Simulation summary

Crystal  Symmetry  Case  Method  Remark  Result  expt.
CaReF6 (calcium rhenium fluoride)  R-3  (11-20) biaxial strain, ε = -2%  PBEsol  -  V/N 17 Å^3/atom  -
ZnAlInO4 (zinc aluminum indium oxide)  Imma  -  PBEsol  -  formation energy per atom -2.1 eV atom⁻¹  -
intermetallic MoPt3  P6_3/mmc  -  rSCAN  -  density of electronic states g(E) within roughly 0.4 eV on either side of the Fermi level 0.743 states/eV per atom  -
tetragonal PbTiO3  P4mm  (100) biaxial strain, ε = +3%  HISS  -  computed min. direct gap 4.301 eV  -
Mg3Hf2ZrIr3In3  Imm2  -  PBEsol  -  Hill-averaged shear modulus GH 52.27 GPa; polycrystalline Young's modulus (Hill) 139.9 GPa; largest normal-mode wavenumber at the simulation cell's Brillouin-zone center 308.7 1/cm; E_mix (ref. MgZrIrIn and MgHfIrIn, both F-43m) -0.546 meV atom⁻¹; polycrystalline Poisson's ratio ν (Hill average) 0.339; polycrystalline longitudinal elastic wave velocity vl 4.335 km/s  -
ZrCuAg  I4mm  on the lattice of ZrPdAg  HSE06  -  computed VBM–CBM gap 0.0 eV  -
Pb2AlNbO6 (lead aluminum niobium oxide)  Fm-3m  strained +2.4% in shear between [001] and [110]  r2SCAN  -  min. optical phonon freq. at Γ (imag. as negative) -35.56 1/cm; average high-frequency dielectric constant 6.135; n∞ (orientational average) 2.477  -
SiO2  Pnma  -  PET-OMat-S (machine-learned potential)  -  lattice thermal conductivity at 300 K, averaged over x, y and z 19.00 W m⁻¹ K⁻¹; direction-averaged lattice contribution to the thermal conductivity at 300 K with every element isotopically pure 19.07 W m⁻¹ K⁻¹  SiO2 (amorphous, vitreous silica): thermal conductivity 1.4 W/(m K) (298 K)
Al4P2AsSb  Amm2  (001) biaxial strain, ε = -1.5%  GFN1-xTB (tight binding)  -  V/N 22 Å^3/atom  -
AgGaSe2  P-4m2  +0.8% uniaxial strain along [110]  PBEsol  -  strain-induced change in total energy 0.117 meV atom⁻¹; axial stress under uniaxial loading (tensile positive) 0.223 GPa  -
Mg2HgZnS4 (magnesium mercury zinc sulfide)  R3m  -  PBEsol  -  directionally averaged hole effective mass (harmonic mean) 0.408 m0; Hill-averaged shear modulus GH 19.42 GPa; polycrystalline Young's modulus (Hill) 52.74 GPa; c11 92.05 GPa; c12 46.20 GPa  -
Ti2Sn3C5 (titanium tin carbide)  P3m1  -  r2SCAN  -  directionally averaged hole effective mass (harmonic mean) 0.427 m0  -
intermetallic ScCo4Zn  F-43m  -  r2SCAN  -  density of electronic states g(E) within roughly 0.2 eV on either side of the Fermi level 0.978 states/eV per atom; spin polarization near EF -54.88 %; maximum atom-resolved spin moment 1.739 μ_B  -
Zn2SnSiP4  I-4  -  r²SCAN+D3(BJ)  -  electron effective mass 0.40 m0  -
ordered AlP0.5As0.5  P-4m2  P = 8 GPa  GLLB-SC  -  computed VBM–CBM gap 2.0 eV  -
Hg2SSe  P-4m2  -  PBEsol  -  V/N 27 Å^3/atom  -
SrMgZnGa2  I-4m2  +1.5% biaxial strain in the (110) plane, other dimensions held  r2SCAN  without LO-TO splitting  ω_max(Γ) 237 1/cm  -
intermetallic Pd7Zn  Fm-3m  -  PET-OMAD-S (machine-learned potential)  -  min. optical phonon freq. at Γ (imag. as negative) 84.55 1/cm  -
ZnAt2  C2/c  -  r²SCAN+D3(BJ)  -  cell parameter a 9.108 Å; unit-cell edge length b 11.84 Å; lattice parameter c 6.634 Å; density 6.571 g cm⁻³; average nearest-neighbour interatomic distance 2.721 Å; average bond length from Zn to its 4 closest atoms 2.722 Å  -
CsLiTeCl6  P312  P = 2 GPa  PBEsol  without LO-TO splitting  ω_max(Γ) 340 1/cm  -
BaMgBiF  P4/nmm  -  PBEsol  -  c33 45.35 GPa; c44 29.13 GPa; polycrystalline Poisson's ratio ν (Hill average) 0.251; polycrystalline longitudinal elastic wave velocity vl 3.389 km/s; polycrystalline shear wave velocity 1.953 km/s; θD from elastic constants 217.9 K  -
intermetallic PtAu5  Cmmm  (100) biaxial strain, ε = -3.6%  r2SCAN  -  cell parameter a 4.400 Å; unit-cell edge length b 11.64 Å; lattice parameter c 3.927 Å; density 19.48 g cm⁻³; average nearest-neighbour interatomic distance 2.751 Å; shortest Au nearest-neighbour distance 2.746 Å  -
orthorhombic Cu2GeSe3  Imm2  (010) biaxial strain, ε = +1%  HSE12s  -  V/N 22 Å^3/atom  unstrained Cu2GeSe3 (Cc): volume 21.48 Å³/atom (293 K, diffraction)
CuInTe2 (copper indium telluride)  I-42d  -  PET-MAD-S 1.6 (machine-learned potential)  -  lattice thermal conductivity at 300 K, averaged over x, y and z 8.653 W m⁻¹ K⁻¹; lattice thermal conductivity perpendicular to the c axis at 300 K 8.658 W m⁻¹ K⁻¹; lattice thermal conductivity parallel to c (300 K) 8.643 W m⁻¹ K⁻¹; direction-averaged lattice contribution to the thermal conductivity at 300 K with every element isotopically pure 8.778 W m⁻¹ K⁻¹  thermal conductivity 4.9 W/(m K) (chalcopyrite, 300 K), thermal conductivity 6.12 W/(m K) (polycrystal, 295 K, laser flash)
SrMg2Ti2O7 (strontium magnesium titanium oxide)  Imm2  -  PBEsol  -  computed VBM–CBM gap 2.2 eV  -
Ca2ThTe2S2  Cmmm  -  PBEsol  doubtful  static dielectric constant ε0 17  -
Cu3Co4Ge2  P-3m1  -  PBEsol  -  net magnetic moment μ 0.2 Bohr magnetons per atom  -
intermetallic Y3PtNi2  P4/mmm  -  PBEsol  -  V/N 19 Å^3/atom  -
C15 TaV2  -  (111) biaxial strain, ε = +0.8%  HSE06  -  V/N 15 Å^3/atom  unstrained TaV2 (Fd-3m): volume 15.29 Å³/atom (diffraction)
chalcopyrite BeSiN2  I-42d  (110) biaxial strain, ε = -1%  mBEEF  -  V/N 8 Å^3/atom  unstrained BeSiN2 (Pna21): volume 8.36 Å³/atom (diffraction)
ordered Ca0.25Sr0.75S  P4/mmm  -  PET-OMat-S (machine-learned potential)  -  c44 27.43 GPa; polycrystalline Poisson's ratio ν (Hill average) 0.227; polycrystalline longitudinal elastic wave velocity vl 5.323 km/s; polycrystalline shear wave velocity 3.163 km/s; θD from elastic constants 348.4 K  -
AgHg2InSe4  I-42m  -  SevenNet-l3i5 (machine-learned potential)  -  bulk modulus B0 43 GPa  -